Calculated properties

[r²SCAN] AgCaF4 in I4/mcm, tetragonal: cell volume per atom = 13.7 Å3/atom
[r2SCAN+rVV10] RuNb3 in Pm-3n, cubic, [111] axis strained uniaxially by +1%: cell volume per atom = 16.9 Å3/atom
[GGA-PBEsol] USb in Fm-3m, cubic: cell volume per atom = 28.3 Å3/atom [observed: volume = 29.85 Å³/atom (diffraction)]
[r²SCAN] AgSrO2 in P4/mmm, tetragonal: cell volume per atom = 14.9 Å3/atom
[HSE] PdRhAs in P4/nmm, tetragonal: cell volume per atom = 15.3 Å3/atom
[r²SCAN] BiScBa2N6 in P4/mmm, tetragonal, [110] axis strained uniaxially by +0.8%: cell volume per atom = 16.2 Å3/atom
[GGA-PBEsol] Sr2Ge3S8 in C2/m, monoclinic: cell volume per atom = 22.7 Å3/atom
[GFN1-xTB (tight binding)] ordered Al0.625Ga0.375As in Pmm2, orthorhombic: cell volume per atom = 22.5 Å3/atom